Calculated properties

vdW-DF-C09 run on MnPt5 [Cmmm] (remark: doubtful: it includes the strain energy of another functional's geometry) finished: E_f = -0.20 eV/atom
AM05 run on Sc3YO [Pm-3m], at 0.5 gigapascals finished: density of states within about 0.2 eV of the Fermi energy = 1.468 states/eV per atom
PBEsol run on Ti2GeO6 [P-31m] finished: E_f = -2.59 eV/atom
PBEsol run on CuSnBi [F-43m], at 1.5 gigapascals (remark: without LO-TO splitting) finished: maximum zone-center phonon frequency (no LO-TO splitting) = 119 cm-1
r²SCAN run on TaWNb2C4 [Pmm2], lattice parameters set to TaWMo2C4 values finished: mean nearest-neighbour (NN) spacing = 2.185 Å, average distance from the Nb site to its 6 nearest neighbors = 2.231 Å
mTASK run on Na2PbS2 [P-3m1] finished: reciprocal of the direction-averaged inverse hole effective mass = 1.329 m0
r²SCAN run on Ba2RuTlO6 [Fm-3m] (remark: not the ground state; doubtful: the gap is so narrow that the bands may be inverted) finished: electron band mass = 0.23 m0
bond-order (force field) run on 2H-GaAs, +4.5% [0001]/[11-20] shear strain finished: strain energy = 5.382 meV/atom, shear component of the stress tensor = 1.683 GPa
rVV10 run on Zr3SSeTe4 [P3m1], biaxially strained by +2% in the (0001) plane, cell otherwise fixed finished: lowest Γ-point phonon frequency excluding acoustic modes (imaginary reported as negative) = 16.95 cm-1
MACE-MPA-0 (machine-learned potential) run on CdGa4Bi4S [R3m] finished: E_f = -0.10 eV/atom
PBEsol run on Sn6O [P-31m] finished: calculated E_g = 0.00 eV
Stillinger-Weber (force field) run on ordered ZnS0.4Se0.6 [I-4m2] finished: atomic volume = 21.7 A^3/atom
PBEsol+D3 run on BaSrS2O8 [R-3], at 15 gigapascals finished: calculated smallest direct gap = 6.794 eV
M06-2X run on AlBNP [P3m1], at 20 GPa finished: calculated E_g = 3.97 eV
PBEsol run on Hf2Ti2CN3 [Cmmm] finished: lowest Γ-point phonon frequency excluding acoustic modes (imaginary reported as negative) = 83.08 cm-1
r²SCAN run on La2B [R-3m] finished: density of states within about 0.2 eV of the Fermi energy = 0.983 states/eV per atom, average v_F = 3.156 10⁵ m/s
r²SCAN run on CaZn4S5 [I-4m2] finished: static dielectric constant κ = 8.8
r²SCAN run on TiSi3C4 [R3m], at 8 GPa finished: atomic volume = 10.6 A^3/atom
HSE06 run on SrCuAgGeS3Se [P1], at 2 gigapascals (remark: doubtful: this method may have relaxed the cell to another structure than the given one) finished: atomic volume = 21.6 A^3/atom
r2SCAN+D4 run on ordered Mg0.8Zn0.2O [R3m] finished: calculated smallest direct gap = 2.726 eV
PBEsol+SOC run on Co8N [Fm-3m] finished: magnetization M = 1.27 Bohr magnetons per atom
RPA@r2SCAN run on TaSi2C3 [P3m1] finished: E_f = -0.04 eV/atom
PET-OMat-S (machine-learned potential) run on AlPO4 [P21], ε_biax = +2.4% in the (001) plane finished: strain energy = 1.040 meV/atom, average in-plane stress (tensile positive) = 0.422 GPa
PBEsol run on A15 Nb3In finished: atomic volume = 18.2 A^3/atom; vs observed: volume 18.64 Å³/atom (diffraction)
LDA run on FeAu3 [Pmmn], lattice parameters set to TaAu3 values finished: density of states within about 0.2 eV of the Fermi energy = 0.829 states/eV per atom, spin polarization ratio near the Fermi energy = -66.59 %, maximum local spin moment = 3.114 Bohr magnetons; vs observed: unstrained FeAu3 (alloy, Fm-3m): ordered moment 3 μB (for Fe, SQUID magnetometry)
PBEsol run on Nb2PdPt5 [C222] finished: E_f = -0.65 eV/atom
PBEsol run on cubic perovskite YAlO3 finished: E_f = -3.30 eV/atom; vs observed: YAlO3 (perovskite, Pnma): formation enthalpy -3.7589 eV/atom (298 K)
r²SCAN run on Li2TlI3 [P-4m2], at 2 gigapascals finished: atomic volume = 31.6 A^3/atom
PBEsol run on B2 TiCo [Pm-3m], ε_biax = +1% in the (110) plane finished: atomic volume = 12.9 A^3/atom
PBEsol run on CoPd3Si8 [Pm-3m] finished: density of states within about 0.4 eV of the Fermi energy = 0.258 states/eV per atom
AM05 run on LaSc4 [I4/mmm], +1.2% axial strain in the [001] direction finished: density of states within about 0.2 eV of the Fermi energy = 1.867 states/eV per atom
LDA run on BaScSi [P4/nmm] finished: atomic volume = 27.1 A^3/atom